9R-BaRuO3 in R-3m by DFT-LDA -> mean atomic volume 13.0 Å3/atom [experimental value: volume = 13.78 Å³/atom (diffraction)]
tetragonal Cs$_{2}$RuO$_{2}$Cl$_{4}$ in I4/mmm, #139 by r2SCAN meta-GGA -> reciprocal of the direction-averaged inverse hole effective mass 3.553 m_e
monoclinic PdAg$_{4}$Sn in C2/m, #12 by MACE-MPA-0 (machine-learned potential) (remark: without LO-TO splitting) -> top zone-centre optical mode 147 1/cm
orthorhombic Ba$_{2}$Mn$_{2}$FeCoP$_{4}$ in C222, #21, at a pressure of 9 GPa by DFT (PBEsol) -> min. optical phonon freq. at Γ (imag. as negative) 114.3 1/cm
cubic Ru$_{2}$Ge in Fm-3m, #225 by PET-MAD-S 1.6 (machine-learned potential) -> min. optical phonon freq. at Γ (imag. as negative) 147.5 1/cm
monoclinic CdHg$_{2}$In$_{3}$Sb$_{3}$S$_{3}$ in Cm, #8 by DFT (PBEsol) -> min. optical phonon freq. at Γ (imag. as negative) 21.43 1/cm
hexagonal HfCuSn in P6$_{3}$mc, #186, +2% strain along the [1-100] axis, no transverse cell relaxation by DFT-LDA -> density of states within about 0.2 eV of the Fermi energy 0.390 states/eV per atom
rhombohedral In$_{3}$Ga$_{3}$Al$_{2}$N$_{8}$ in R3m, #160 by r2SCAN meta-GGA -> crystallographic density D$_{x}$ 5.901 g/cm3, nearest-neighbor distance averaged over all atoms 1.964 Å, cell length a 3.282 Å, unit cell dimension c 65.12 Å, mean distance between the nitrogen site and the 4 closest atoms 2.022 Å
tetragonal AgH$_{2}$N in P-42$_{1}$m, #113 by rVV10 (remark: without LO-TO splitting) -> top zone-centre optical mode 3273 1/cm
tetragonal MgPb$_{2}$S$_{2}$Se in I4/mmm, #139 by HSE06 hybrid DFT -> calculated smallest direct gap 1.787 eV, median energy of optical excitations 4.361 eV
Ba2CdB2O6 in C2/m, +2% uniaxial strain along [010] by RS-DDH -> calculated smallest direct gap 6.215 eV
rhombohedral Lu$_{2}$PbI$_{2}$ in R-3m, #166, -2.25% biaxial strain parallel to (0001) by optB88-vdW -> density of states within about 0.2 eV of the Fermi energy 0.217 states/eV per atom, E(ε) − E(0) 7.243 meV/atom, average in-plane stress (tensile positive) -1.455 GPa
monoclinic Cd$_{4}$Zn$_{2}$SeS$_{3}$Te$_{2}$ in C2, #5 by SCAN+rVV10 (remark: doubtful: it includes the strain energy of another functional's geometry) -> formation energy -0.64 eV atom⁻¹
tetragonal Zr$_{2}$CuSb$_{3}$ in P-4m2, #115 by DFT (PBEsol) -> mean atomic volume 21.4 Å3/atom [experimental value: volume = 22.51 Å³/atom (diffraction)]
3R-moly disulfide by GW (G0W0 from HSE06) -> calculated E$_{gap}$ 1.51 eV
tetragonal NaLiIn$_{2}$Te$_{4}$ in I-4, #82 by r2SCAN+D3(BJ) -> min. optical phonon freq. at Γ (imag. as negative) 35.87 1/cm, mean high-frequency relative permittivity 6.006, direction-averaged n(0) 2.451
YBO2S in Cmc21 by LMBJ -> calculated E$_{gap}$ 4.23 eV
monoclinic ZnGaAlS$_{2}$O$_{2}$ in C2, #5, +2% biaxial strain parallel to (001) by HSE06 hybrid DFT -> calculated E$_{gap}$ 2.48 eV
RuAsP in Pmn21, +3% biaxial strain in the (001) plane by r2SCAN meta-GGA -> calculated smallest direct gap 0.927 eV
HfTaCN in Pmma by r2SCAN meta-GGA -> formation energy -1.11 eV atom⁻¹
tetragonal ScPdIn$_{5}$ in P4/mmm, #123 by DFT-LDA -> mean atomic volume 21.1 Å3/atom
BaMgPd2Zn2 in P-3m1, +1% biaxial strain in the (11-20) plane by r2SCAN meta-GGA -> min. optical phonon freq. at Γ (imag. as negative) 57.31 1/cm
rhombohedral CdIn$_{2}$SnO$_{6}$ in R3, #146 by r2SCAN meta-GGA -> m$_{e}$* 0.19 m_e
tetragonal CaRhNiSn$_{2}$ in I-4m2, #119 by DFT (PBEsol) -> density of states within about 0.2 eV of the Fermi energy 0.695 states/eV per atom, Hill shear modulus 16.70 GPa, Young's modulus E in the Hill approximation 46.86 GPa, elastic stiffness coefficient c$_{11}$ 93.66 GPa, elastic stiffness coefficient c$_{12}$ 59.10 GPa, elastic stiffness coefficient c$_{13}$ 84.82 GPa
tetragonal CdMgS$_{2}$ in P4/mmm, #123 by WC -> mean atomic volume 19.0 Å3/atom
orthorhombic In$_{3}$AlNSb$_{3}$ in Amm2, #38 by PET-MAD-S 1.6 (machine-learned potential) -> Hill shear modulus 20.33 GPa, Young's modulus E in the Hill approximation 54.07 GPa, isotropic Poisson ratio (VRH) 0.330, empirically predicted hardness H$_{V}$ 3.070 GPa, isotropic aggregate V$_{P}$ 3.792 km/s, polycrystalline transverse sound velocity 1.911 km/s
monoclinic Rb$_{2}$SBr$_{4}$I$_{2}$ in C2/m, #12 by DFT (PBEsol) -> mean atomic volume 33.1 Å3/atom
rhombohedral ScPdCuNi$_{3}$ in R3m, #160 by PET-OMat-S (machine-learned potential) -> mean atomic volume 13.1 Å3/atom
monoclinic SiN$_{3}$Cl in P2$_{1}$/m, #11 by r2SCAN meta-GGA -> reciprocal of the direction-averaged inverse hole effective mass 1.461 m_e, Hill shear modulus 4.84 GPa, Young's modulus E in the Hill approximation 12.12 GPa, isotropic Poisson ratio (VRH) 0.252, isotropic aggregate V$_{P}$ 2.840 km/s
Pd5Sn7 in I4mm, -1.5% uniaxial strain along [100] by r2SCAN meta-GGA -> density of states within about 0.4 eV of the Fermi energy 0.352 states/eV per atom, E(ε) − E(0) 1.428 meV/atom, applied uniaxial stress (σ > 0 for tension) -1.463 GPa
orthorhombic Pt$_{5}$Ag in Cmmm, #65 by r2SCAN meta-GGA -> calculated E$_{gap}$ 0.00 eV
orthorhombic In$_{3}$Al$_{2}$P$_{5}$ in Imm2, #44 by DFT (PBEsol) -> m$_{e}$* 0.12 m_e